Q: What does DFT (PBEsol) give for Ru2Pt2NiAl5 [P4mm]?
A: The computed bandgap is 0.0 eV.

Task: estimate the PBE0@PBE result for In2GaAlP2As2 [Pm].
Answer: computed bandgap 1.8 eV

Q: What does HSE06@PBE give for a cubic aluminium phosphide(110) slab (11.7 Å thick film)?
A: The computed bandgap is 2.0 eV.
Experimentally, bulk AlP (zincblende, F-43m) has a band gap of 2.42 eV (300 K, indirect).

Q: What does PBEsol+D3(BJ) give for a (100) film of LaGaO3 (about 8 Å thick, with Se for the outermost O)?
A: The computed bandgap is 0.9 eV.

Q: What does GLLB-SC give for an AlBN2(010) slab [Pmc21] (5.0 Å thick film)?
A: The computed bandgap is 4.5 eV.

Task: estimate the HSE06@PBE result for the (010) surface of GeSiO4 [Cmmm] (9.2 Å film).
Answer: computed bandgap 3.7 eV

Task: estimate the DFT (r2SCAN) result for a 2D sheet of TaSeSI2.
Answer: computed bandgap 1.6 eV

Q: What does HSEsol give for Nb2AsP [Pc]?
A: The computed bandgap is 0.0 eV.

Task: estimate the HSE06@PBE result for YTeCl [P63mc].
Answer: computed bandgap 2.5 eV

Q: What does HSE06@PBE give for SnHfGe2O8 [P2]?
A: The computed bandgap is 4.1 eV.

Q: What does DFT (LDA) give for Ag6Cr2O8BrCl [P4mm]?
A: The computed bandgap is 0.7 eV.

Task: estimate the DFT (LDA) result for a 2D sheet of indium monosulfide (InS) [R3m] (2-layer-thick film).
Answer: computed bandgap 1.2 eV
In the lab, bulk InS (Pnnm) shows a band gap of 1.9 eV (single crystal, 300 K, optical measurements).

Q: What does optB88-vdW give for a Sc3InN4(11-20) slab [R-3m] (8.1 Å thick film)?
A: The computed bandgap is 0.5 eV.

Q: What does DFT (r2SCAN) give for Mg2ZnCd5O8 [Cm]?
A: The computed bandgap is 0.9 eV.

Task: estimate the GW (G0W0 from PBE) result for zinc-blende scandium mononitride.
Answer: computed bandgap 3.3 eV
Measurements on ScN (Fm-3m) find a band gap of 0.9 eV.

Q: What does DFT (PBEsol) give for a Li3Cd(110) slab [Fm-3m] (9.3 Å thick film)?
A: The computed bandgap is 0.0 eV.

Task: estimate the DFT (PBEsol) result for a Pb3Sn(0001) slab [P63/mmc] (5.6 Å thick film).
Answer: computed bandgap 0.0 eV

Task: estimate the hybrid DFT (HSE06) result for clinopyroxene magnesium metagermanate [C2/c].
Answer: computed bandgap 4.3 eV
In experiments on MgGeO3 (Pbca), the optical gap is 5.68 eV (polycrystal, 295 K, diffuse reflectance).

Task: estimate the DFT (PBEsol) result for a Cu4Al(10-11) slab [R-3m] (6.8 Å thick film).
Answer: computed bandgap 0.0 eV

Q: What does HSE06@PBE give for tungstenite (tungsten disulphide) [P63/mmc]?
A: The computed bandgap is 1.5 eV.
Experiment gives WS2 (P63/mmc) a band gap of 1.32 eV (indirect, bulk).

Q: What does DFT (PBEsol) give for the (001) surface of CoPt [P2/m] (6.5 Å film)?
A: The computed bandgap is 0.0 eV.
As measured, bulk CoPt (phase not stated) has a band gap of 0 eV (metallic, no gap).

Q: What does DFT (r2SCAN) give for an Au2AgSn(110) slab [Cmcm] (10.2 Å thick film)?
A: The computed bandgap is 0.0 eV.

Task: estimate the PW91 result for a B2NP(11-20) slab [R3m] (8.6 Å thick film).
Answer: computed bandgap 0.3 eV

Q: What does HSE06+D3(BJ)-ATM give for SnGe3O8 [P2/m]?
A: The computed bandgap is 2.7 eV.